Computed values

## Pb3ZrTi2O9 (space group P4mm, #99), uniaxial [001] strain of +2.4%
SCAN results
computed direct band gap: 3.186 eV

## Zn3InAlO6 (space group R3m)
DFT (PBEsol) results
harmonic average of the effective mass of holes over crystal directions: 1.065 mₑ

## PbSiCl6 (space group P312, #149), [11-20]–[0001] shear strain: +0.75%
HSE06@PBE results
computed direct band gap: 4.755 eV

## CuAl2O2S2 (space group Imma, #74), uniaxial [010] strain of +0.5%
DFT (PBEsol) results
atomic volume: 13 Å^3/atom

## MgZnO2 (space group P3m1, #156), biaxially strained by -2% in the (10-10) plane
r2SCAN meta-GGA results
average electron effective mass: 0.33 mₑ

## TaW2Mo2C5 (space group P3m1, #156), P3m1 ordering, 17% unlike pairs
r2SCAN meta-GGA results
atomic volume: 11 Å^3/atom

## TaVN2 (space group P3m1, #156)
DFT-LDA results
DOS near EF (about ±0.4 eV): 0.563 states/eV per atom

## Zr3AlN (space group Cmcm), -1.5% biaxial strain in the (001) plane, other dimensions held
SevenNet-0 (machine-learned potential) results
E_strained − E_unstrained: 7.333 meV atom⁻¹
mean in-plane stress (negative in compression): -4.615 GPa

## SiC (space group P3m1, #156)
PET-OMat-S (machine-learned potential) results
remark: doubtful: it includes the strain energy of another functional's geometry
ΔEf: 0.5 eV per atom
experimental value: SiC (phase not stated): formation enthalpy -65.3 kJ/mol (298 K, marked uncertain)

## LiFeN (space group P63mc, #186), uniaxial [0001] strain of -0.75%
vdW-DF-C09 results
atomic volume: 10 Å^3/atom

## Al4NPAs2 (space group R3m, #160)
PET-OMat-S (machine-learned potential) results
atomic volume: 19 Å^3/atom

## TiNiSi (space group F-43m)
DFT (PBEsol) results
theoretical density: 5.326 g cm⁻³
nearest-neighbor distance averaged over all atoms: 2.389 Å
a-axis lattice constant: 5.517 Å
mean Ti-site bond distance (CN = 4): 2.389 Å

## HfZrTi2O8 (space group C222, #21)
DFT (PBEsol) results
remark: doubtful: it includes the strain energy of another functional's geometry
ΔEf: -3.3 eV per atom

## zinc-blende GaAs
PBE+D3(BJ) results
atomic volume: 23 Å^3/atom
experimental value: volume 22.59 Å³/atom (diffraction)

## Pd4Se (space group P-421c, #114), (001) plane strained biaxially by +1%, remaining dimensions unchanged
DFT (PBEsol) results
DOS near EF (about ±0.2 eV): 0.477 states/eV per atom
E_strained − E_unstrained: 2.888 meV atom⁻¹
mean in-plane stress (negative in compression): 3.386 GPa

## MnFeCo (space group P3m1, #156)
DFT-LDA results
a-axis lattice constant: 2.396 Å
lattice constant c: 5.883 Å
theoretical density: 9.631 g cm⁻³
nearest-neighbor distance averaged over all atoms: 2.371 Å

## V4Hf2C5 (space group R-3m, #166)
PET-OMat-S (machine-learned potential) results
G_Hill: 91.40 GPa
VRH-averaged elastic modulus E: 242.4 GPa
C11: 341.5 GPa
C12: 191.6 GPa
C13: 177.8 GPa
C33: 318.4 GPa

## Si2GeO6 (space group C222), +2% biaxial strain in the (001) plane
r2SCAN meta-GGA results
remark: doubtful
harmonic average of the effective mass of holes over crystal directions: 2.813 mₑ
E_strained − E_unstrained: 4.068 meV atom⁻¹

## Zr2GeSi3 (space group C2, #5)
r2SCAN meta-GGA results
DOS near EF (about ±0.2 eV): 0.309 states/eV per atom

## Cu2Ga2HfSnO8 (space group Imm2, #44)
MS2 results
magnetic moment: 0.0 Bohr magnetons per atom

## La2Pd7Ni2Sb3 (space group Cmcm, #63)
DFT (PBE) results
magnetic moment: 0.0 Bohr magnetons per atom

## rock-salt TiN (space group Fm-3m)
SCAN results
DOS near EF (about ±0.2 eV): 0.395 states/eV per atom
average Fermi velocity: 7.516 10⁵ m/s

## TaZr2P3 (space group I4/mmm, #139)
PET-OMat-S (machine-learned potential) results
atomic volume: 18 Å^3/atom

## NaS2 (space group P-3m1)
PBE+D3(BJ) results
atomic volume: 19 Å^3/atom
experimental value: NaS2 (I-42d): volume 22.62 Å³/atom (diffraction)

## LaScO3 (space group P3m1, #156), under 4 GPa pressure
DFT (PBE) results
atomic volume: 14 Å^3/atom
experimental value: LaScO3 (Pnma) at ambient pressure: volume 13.31 Å³/atom (diffraction)

## MgHgS2 (space group P-4m2, #115)
PET-MAD-S 1.6+D3(BJ) (machine-learned potential) results
G_Hill: 15.95 GPa
VRH-averaged elastic modulus E: 43.87 GPa
C11: 87.52 GPa
C12: 39.63 GPa
C13: 52.99 GPa
C33: 64.98 GPa

## Au2In3Sn (space group R3m, #160)
DFT (PBEsol) results
atomic volume: 24 Å^3/atom

## Co4Cu (space group Cm, #8)
SevenNet-0 (machine-learned potential) results
ΔEf: 0.1 eV per atom

## CuAu-I ordered InGaAs2
DFT (PBE) results
G_Hill: 30.93 GPa
VRH-averaged elastic modulus E: 77.83 GPa
E − E(Amm2): 2.90 meV atom⁻¹
νH: 0.258
calculated Vickers hardness (empirical relation): 4.670 GPa
longitudinal sound velocity vl (polycrystalline): 4.263 km/s

## cubic PbHfO3 (space group Pm-3m), at 6 GPa
HSE06@PBE results
computed bandgap energy: 3.5 eV
experimental value: PbHfO3 (perovskite, Pbam) at ambient pressure: band gap 3.4 eV (optical measurement)

## monoclinic HfO2
DFT (PBE) results
computed bandgap energy: 4.0 eV
experimental value: band gap 5.9 eV

## LaYAl2O6 (space group R32, #155), biaxially strained by -2.4% in the (0001) plane
DFT (PBE) results
a-axis lattice constant: 5.234 Å
lattice constant c: 13.16 Å
theoretical density: 6.029 g cm⁻³
nearest-neighbor distance averaged over all atoms: 1.975 Å
min. Y–1NN distance: 2.262 Å
largest Y–ligand distance in the first coordination shell: 2.262 Å